DFT results

We ran r2SCAN+D3(BJ) on C10H14O4Pt [P-1] (at 4 GPa) and found that its computed E$_{gap}$ is 2.4 eV.
When In3Sc2N5 [C2/m] is calculated with evGW@r2SCAN, the computed E$_{gap}$ is 2.4 eV.
When Cu$_{2}$PbSeS$_{2}$ [Cc] is calculated with DFT-PBEsol, the elastic-constant Debye temperature T$_{D}$ is 207.8 K.
We ran MACE-MPA-0 (machine-learned potential) on TiFeRhGe [F-43m] (in the MnFeRhGe lattice) and found that its bulk modulus is 255 GPa.
When KCO$_{2}$H [Cmcm] (-1% (100) biaxial strain) is calculated with DFT-PBEsol, the V/N is 13 Å³/atom.
In experiments on S (Fddd), the volume is 25.76 Å³/atom (298 K, diffraction). We ran rev-vdW-DF2 on S [P4$_{2}$/mnm] (remark: doubtful: the k-mesh, or the interpolation on it, may be too coarse) and found that its V/N is 23 Å³/atom.
We ran r2SCAN+D3(BJ) on Li$_{3}$GaN$_{2}$ [Ia-3] (-3% (110) biaxial strain) and found that its orientationally averaged electronic relative permittivity ε$_{r}$,∞ is 4.662 and its mean long-wavelength refractive index is 2.159.
When C$_{18}$H$_{4}$Cl$_{4}$As$_{4}$S$_{4}$ [P-1] (pressure: 2 GPa) is calculated with r2SCAN+D3(BJ), the V/N is 14 Å³/atom.
When NbV5 [P-3m1] (+2% uniaxial strain along [0001], other dimensions held) is calculated with HLE17, the computed E$_{gap}$ is 0.0 eV.
We ran SevenNet-0 (machine-learned potential) on CaCu5-type YCo$_{5}$ (+2% strain applied along the [11-20] axis) and found that its strain-induced change in total energy is 1.798 meV atom⁻¹ and its σ$_{uniaxial}$ (tensile > 0) is 2.042 GPa.
We ran PET-OMat-S (machine-learned potential) on Nb$_{8}$Re [I4/mmm] (pressure: 4 GPa) and found that its V/N is 17 Å³/atom.
We ran rVV10 on ScOI [C2/m] and found that its V/N is 23 Å³/atom.
We ran r2SCAN+rVV10 on Co$_{5}$Ga$_{4}$Al [P4/mmm] (-0.75% strain applied along the [110] axis) (remark: doubtful: the average over energy may be far from the value at the Fermi level itself, and can even change the other way) and found that its average DOS within approximately ±0.2 eV of the Fermi level is 0.538 states/eV per atom.
When HgO (red, orthorhombic, Pnma) at ambient pressure is measured, the density is 11.1 g/cm³ (298 K). We ran DFT-r2SCAN on rock-salt HgO [Fm-3m] (at 12 GPa) and found that its a-axis lattice constant is 4.757 Å, its ρ is 13.37 g cm⁻³, its average nearest-neighbor distance is 2.378 Å, its minimum distance from Hg to its nearest neighbors is 2.378 Å, its longest Hg bond length in the first coordination shell is 2.378 Å and its (V − V$_{0}$)/V$_{0}$ is -7.105 %.
We ran PET-OMAD-S+D3(BJ) (machine-learned potential) on Sb2S2Se [R3m] and found that its bulk modulus is 47 GPa.
We ran SevenNet-0 (machine-learned potential) on Hf$_{2}$Nb$_{3}$AlN$_{6}$ [Amm2] and found that its V/N is 11 Å³/atom.
When α-PbO2-type GeO$_{2}$ is calculated with vdW-DF-cx, the conduction-band effective mass is 0.21 m_0.
We ran DFT-r2SCAN on AuAg$_{6}$ [R-3m] (pressure: 5 GPa) and found that its (V − V$_{0}$)/V$_{0}$ is -4.056 %.
When InRhF$_{6}$ [R-3] is calculated with MS2, the computed minimum direct band gap is 2.350 eV.
When CuInSnSe$_{4}$ [Imma] is calculated with DFT-r2SCAN, the median optical transition energy E$_{med}$ is 3.445 eV.
We ran rMS-RPBEl on Ga$_{4}$Al$_{2}$N$_{3}$AsP$_{2}$ [R3] (+0.8% (0001) biaxial strain) and found that its average DOS within approximately ±0.4 eV of the Fermi level is 0.072 states/eV per atom.
When Sr$_{2}$ZnPBi [P2$_{1}$/m] is calculated with DFT (LDA) (remark: doubtful: the gap is so narrow that the bands may be inverted), the conduction-band effective mass is 0.44 m_0.
When FeSi2 (β, Cmce) at ambient pressure is measured, the band gap is 0.87 eV (pseudo-direct, approximate). We ran DFT (LDA) on orthorhombic FeSi$_{2}$ (pressure: 4 GPa) and found that its computed E$_{gap}$ is 0.7 eV.
When AgC$_{6}$F$_{5}$ [Cmcm] (+2.25% shear, axes [001] and [100]) is calculated with r2SCAN-L, the computed E$_{gap}$ is 3.1 eV.
We ran DFT-PBEsol on InSc2Al4N7 [R3m] and found that its V/N is 12 Å³/atom.
When UPt$_{4}$Cd [F-43m] is calculated with DFT-PBEsol (remark: not the ground state), the bulk modulus is 199 GPa.
Experiment gives unstrained SiC (R3m) a volume of 10.34 Å³/atom (diffraction). When 87R-SiC (+0.8% (0001) biaxial strain) is calculated with PET-OMAD-S+D3(BJ) (machine-learned potential), the V/N is 10 Å³/atom.
We ran DFT-PBEsol on ZrAgSn [Pnma] and found that its average DOS within approximately ±0.4 eV of the Fermi level is 0.425 states/eV per atom.
We ran DFT-PBEsol on AuCu2Te6 [P-31m] and found that its average DOS within approximately ±0.2 eV of the Fermi level is 0.489 states/eV per atom, its Hill shear modulus is 32.41 GPa, its Young's modulus E in the Hill approximation is 85.26 GPa, its elastic modulus C$_{11}$ is 121.7 GPa, its elastic modulus C$_{12}$ is 49.27 GPa and its elastic modulus C$_{13}$ is 60.15 GPa.
When LiNbRuSi [F-43m] is calculated with GAM (remark: without LO-TO splitting), the highest phonon wavenumber at q = 0 (without LO–TO splitting) is 539 1/cm.
We ran rVV10 on C$_{6}$H$_{12}$N$_{2}$O$_{8}$ [P-1] (pressure: 2 GPa) (remark: doubtful) and found that its orientationally averaged effective hole mass (harmonic average) is 4.081 m_0.
We ran GLLB-SC on MgHgZnS$_{3}$ [Imm2] and found that its conduction-band effective mass is 0.20 m_0.